First-principles data

At the HSE06 level, Li<sub>2</sub>Mg<sub>2</sub>(SO<sub>4</sub>)<sub>3</sub> [Pbcn, orthorhombic] shows a calculated smallest valence-to-conduction band separation at the same k-point of 7.77 eV and a calculated band gap with SOC of 7.77 eV.
At the HSE06 level, K2ThGe2O6 [C2/m] shows a calculated smallest valence-to-conduction band separation at the same k-point of 5.53 eV, a calculated band gap with SOC of 5.27 eV and a calculated lowest direct bandgap including spin-orbit interaction of 5.49 eV.
At the r²SCAN+rVV10 level, Tl<sub>4</sub>NpTe<sub>4</sub> [C2/m, monoclinic] shows a calculated smallest valence-to-conduction band separation at the same k-point of 0.69 eV and a calculated band gap with SOC of 0.51 eV.
According to HSE06, LiBa<sub>4</sub>CuO<sub>4</sub>(CO<sub>3</sub>)<sub>2</sub> [I-42m, tetragonal] has a calculated smallest valence-to-conduction band separation at the same k-point of 3.43 eV and a calculated band gap with SOC of 2.69 eV.
According to HSE06, beta-tin monosulfide has a calculated smallest valence-to-conduction band separation at the same k-point of 1.11 eV, a calculated band gap with SOC of 0.55 eV and a calculated lowest direct bandgap including spin-orbit interaction of 1.07 eV. As measured, SnS (alpha-SnS, orthorhombic Pnma) has a smallest direct gap of 1.3 eV (single crystal, 300 K, spectroscopic ellipsometry). As measured, SnS (α, herzenbergite) has a band gap of 1.1 eV (bulk).
At the r2SCAN level, Y(SeO<sub>3</sub>)F [P2<sub>1</sub>/m, monoclinic] shows a calculated smallest valence-to-conduction band separation at the same k-point of 4.57 eV.
At the HSE06 level, Sr3US7 [Imm2] shows a calculated smallest valence-to-conduction band separation at the same k-point of 2.53 eV.
At the HSE06 level, Aurivillius-phase barium bismuth tantalate [I4/mmm, tetragonal] shows a calculated smallest valence-to-conduction band separation at the same k-point of 3.89 eV, a calculated band gap with SOC of 3.06 eV and a calculated lowest direct bandgap including spin-orbit interaction of 3.34 eV.
At the r²SCAN+U level, CsCe<sub>2</sub>Cl<sub>6</sub> [P-31m, trigonal] shows a calculated smallest valence-to-conduction band separation at the same k-point of 0.16 eV.
According to HSE06, SrZr<sub>4</sub>(AsO<sub>4</sub>)<sub>6</sub> [R-3, rhombohedral] has a calculated smallest valence-to-conduction band separation at the same k-point of 6.42 eV and a calculated band gap with SOC of 6.41 eV.
At the HSE06 level, CsLiP2O6 [Fdd2] shows a calculated smallest valence-to-conduction band separation at the same k-point of 7.29 eV and a calculated band gap with SOC of 7.29 eV.
At the HSE06 level, K3YbSi2O7 [P63/mcm] shows a calculated smallest valence-to-conduction band separation at the same k-point of 4.55 eV.